Within MACE-MPA-0 (machine-learned potential), orthorhombic intermetallic CaPdIn2 in Cmcm is found to have a shear modulus (Hill average) of 24.08 GPa, a Young's modulus (Hill average) of 62.64 GPa, a Poisson's ratio (Hill average) of 0.301, a longitudinal speed of sound in a polycrystal of 3.552 km/s, a transverse speed of sound in a polycrystal of 1.896 km/s and an elastic Debye temperature of 220.8 K.

Substitutional O on the F site (O_F) (site 2 of 6) in triclinic barium rhodium fluoride (BaRh2F12) in P-1 (1 out of 24) was studied in r2SCAN+D3(BJ), where its net spin moment of the cell equals 9 μB and its largest spin moment on one atom equals 1.094 μB.

Within OFR2, tetragonal intermetallic Ce2Pt2In in P4/mbm is found to have a computed band gap of 0.00 eV.

monoclinic SnRh4Y2Mg2Si3 in Cm was studied in hybrid DFT (HSE06), where its density of states within about 0.4 eV of the Fermi level equals 0.350 states/eV per atom.

Within r2SCAN+SOC, the (110) tetragonal intermetallic Ti2Mo2Rh surface in I4/mmm (4.4-Å-thick slab) (remark: doubtful: it includes the strain energy of another functional's geometry) is found to have a surface energy of 2.52 J/m2.

Within HSEsol, a (100) film of Fe3Ir8 (about 8 Å thick ({510} on the underlying cubic axes), with Pt for the outermost Ir) is found to have a computed band gap of 0.00 eV.

The (10-11) surface of PdNi2Si4 in R-3m (12.6 Å film) was studied in hybrid DFT (HSE06), where its computed band gap equals 0.00 eV.

The (100) surface of tetragonal barium ruthenium iridium germanide (BaRuIrGe2) in I-4m2 (17.1-Å-thick slab) was studied in DFT (r2SCAN), where its density of states within about 0.2 eV of the Fermi level equals 0.421 states/eV per atom.

Within PET-OMAD-S (machine-learned potential), the (100) surface of tetragonal strontium calcium sulfide (Sr4CaS5) in I4/mmm (6.3-Å-thick slab) is found to have a surface energy of 0.93 J/m2.

Within DFT (LDA), the (10-11) surface of rhombohedral V2S3 (vanadium(III) sulfide) in R-3c (9.3-Å-thick slab) is found to have a work function of 5.37 eV.

The (100) surface of La4RuIr in Cmmm (4.7 Å film) was studied in HISS+SOC (remark: doubtful), where its density of states within about 0.2 eV of the Fermi level equals 0.896 states/eV per atom.

A neutral Zn vacancy (V_Zn) (14-fold site) in tetragonal ruthenium zinc tin germanide (Ru4Zn2SnGe) in P4/mmm (supercell size: 32 atoms, reference: pure elements) was studied in PET-OMAD-S (machine-learned potential), where its defect formation energy equals 2.09 eV.

Within hybrid DFT (HSE06), Sr2BiSbV2O10 in P1 is found to have an energy of formation of -2.43 eV/atom.

the (100) orthorhombic intermetallic FePd3Cu surface in Cmcm (3.9-Å-thick slab) was studied in DFT (PBEsol), where its net moment equals 0.87 μB/atom.

Within DFT (r2SCAN), a neutral Y-on-La antisite defect (Y_La) (site 1 of 2) in monoclinic lanthanum yttrium scandium oxide (La2Y2Sc2O9) in Cm (30-atom simulation cell) is found to have a computed widest gap near the Fermi level of 4.245 eV and a computed gap between filled and empty levels of 4.245 eV.

Within DFT (LDA), the (100) surface of Ag2SiS3 in Cmc21 (11.4 Å film) is found to have an ionization energy of 5.95 eV.

tetragonal potassium sodium lithium telluride (K2NaLiTe2) in P-4m2 was studied in hybrid DFT (HSE06) (remark: doubtful), where its hole mass (harmonic mean over directions) equals 0.719 m_e.

Within DFT (r2SCAN), Ni3In in Pm-3m is found to have a density of states within about 0.4 eV of the Fermi level of 0.742 states/eV per atom, a spin polarisation near the Fermi level of -50.84 % and a largest spin moment on one atom of 0.339 μB.

tetragonal Ni4Fe2AlMgC2 in I4/mmm was studied in rev-vdW-DF2 (remark: doubtful: it includes the strain energy of another functional's geometry), where its energy of formation equals -0.18 eV/atom.

The (100) surface of Ca2Au2Zn in P4/mbm (7.3 Å film) was studied in DFT (PBEsol), where its work function equals 2.82 eV.

Within HSE06+D3(BJ), an isolated sheet of triclinic AgC2S2O6F6 (silver(II) triflate) in P-1 (2L) is found to have a density of states within about 0.2 eV of the Fermi level of 0.090 states/eV per atom.

Within HISS, the (101) tetragonal intermetallic MgSc3Au2 surface in P4/mmm (13.0-Å-thick slab) is found to have a work function of 3.66 eV.

triclinic intermetallic CuAl7 in P1 was studied in MS1, where its density of states within about 0.4 eV of the Fermi level equals 0.341 states/eV per atom.

CdCl2-type cobalt chloride in R-3m was studied in DFT (r2SCAN), where its computed band gap equals 1.46 eV. As measured, CoCl2 (R-3m) has an optical gap of 3.35 eV (single crystal, charge-transfer absorption edge).

A neutral Sb-on-In antisite in InGa2AlSb4 in Amm2 (32-atom cell, from the pure elements) was studied in DFT (r2SCAN), where its defect formation energy equals 1.95 eV.

The (0001) surface of rhombohedral Ru (ruthenium) in R-3m (10.7-Å-thick slab) was studied in rev-vdW-DF2, where its work function equals 5.23 eV. Measurements on Ru (P63/mmc) find a work function of 5.52 eV (single crystal, (0001) face, photoemission).

Within DFT (r2SCAN), orthorhombic GaO (gallium monoxide) in Imm2 is found to have a volume of 15.3 Å³/atom.

Within DFT (r2SCAN), trigonal intermetallic PtAg in P-3m1 is found to have a lattice constant a of 2.784 Å, a lattice constant c of 9.568 Å, a density of 15.66 g/cm³, a mean distance to the nearest neighbour of 2.784 Å and a shortest distance between two atoms of 2.784 Å.

Within SCAN+rVV10, the (100) surface of BaRu2O6 in Pbam (12.0 Å film) is found to have a density of states within about 0.2 eV of the Fermi level of 0.550 states/eV per atom.

Within GAM, a neutral Al interstitial (Al_i) in orthorhombic AlLiSi2O6 in C222 (supercell size: 40 atoms, reference: pure elements) (remark: doubtful: it includes the strain energy of another functional's geometry) is found to have a defect formation energy of 5.56 eV.

A film with its surfaces parallel to the (010) planes of Cu2Ag2TeO6 (approximately 9 Å thick, indexed in the ordered unit cell, with Cr on the outermost Cu sites) was studied in BEEF-vdW, where its net moment equals 0.27 μB/atom.

Within r2SCAN+SOC, cubic niobium tin selenide (Nb4SnSe8) in F-43m is found to have a computed band gap of 0.00 eV.